| Compound | Symmetry | System | lab value | Method | Remark | Result |
|---|---|---|---|---|---|---|
| ordered Al0.25Ga0.75N | No. 44 | - | - | PBE+D3(BJ) | - | crystallographic density D_x 4.877 g cm⁻³; mean distance to the closest neighbouring atom 1.848 Å; cell length a 3.208 Å; b-axis length 11.23 Å; lattice constant c 5.524 Å; average Ga-site bond length (3 nearest neighbors) 1.862 Å |
| Cu9In2Sn | No. 164 | - | - | WC | - | atomic volume 13.8 Å3/atom |
| CoFe7 | No. 71 | +1% biaxial strain in the (001) plane | - | PBEsol | - | atomic volume 11.1 Å3/atom |
| ordered Ta0.5Nb0.5O2 | No. 14 | +3.6% biaxial strain in the (100) plane | - | r2SCAN | - | maximum distance from Nb to its first-shell neighbors 2.128 Å; out-of-plane strain ε_⊥ for the (100) orientation -3.316 % |
| ordered PbZr0.5Ti0.5O3 | No. 225 | at 2.5 GPa | - | mBJ | - | theoretical E_g^dir 3.226 eV |
| ordered Na0.25Li1.75O | No. 8 | - | - | WC | doubtful | harmonic mean of the directional hole effective masses 2.963 m_0 |
| ordered Al0.25In0.75P0.25As0.75 | No. 6 | at 4.5 GPa | - | PBE | - | maximum distance from P to its first-shell neighbors 2.540 Å; volumetric strain -6.573 % |
| ordered Sn0.5Si0.5O2 | No. 65 | - | - | PET-MAD-S 1.6 (machine-learned potential) | - | lowest Γ-point phonon frequency excluding acoustic modes (imaginary reported as negative) 152.1 cm⁻¹ |
| CoNi2Ru | No. 166 | on the lattice of FeCoNi2 | - | PBE | - | net magnetization 0.60 μB/atom |
| HgS4Sc2 | No. 82 | at 2 GPa | - | PBEsol | - | cell length a 5.448 Å; lattice constant c 11.23 Å; crystallographic density D_x 4.173 g cm⁻³; mean distance to the closest neighbouring atom 2.433 Å; average Sc-site bond length (4 nearest neighbors) 2.418 Å |
| GeSi3 | R3m | - | - | PBEsol | - | lowest Γ-point phonon frequency excluding acoustic modes (imaginary reported as negative) 88.69 cm⁻¹ |
| Co3Pd | No. 123 | - | - | PBE | - | DOS near E_F (about ±0.2 eV) 1.120 states/eV per atom; average Fermi velocity 3.129 10⁵ m/s; spin polarisation near the Fermi level -71.76 %; largest local spin magnetic moment μ_spin 1.792 μB |
| AlBN2 | No. 160 | +1% uniaxial strain along [0001], other dimensions held | - | LDA | doubtful | harmonic mean of the directional hole effective masses 0.719 m_0 |
| HfSnTe4 | No. 164 | - | - | revTPSS | - | DOS near E_F (about ±0.2 eV) 0.336 states/eV per atom |
| MnFe3Ni12 | P4/mmm | -0.8% biaxial strain in the (001) plane | - | PBEsol | - | out-of-plane strain ε_⊥ for the (001) orientation 0.877 % |
| AgMg | No. 166 | - | AgMg (Pm-3m): volume = 17.64 Å³/atom (diffraction) | PBEsol | - | atomic volume 18.1 Å3/atom |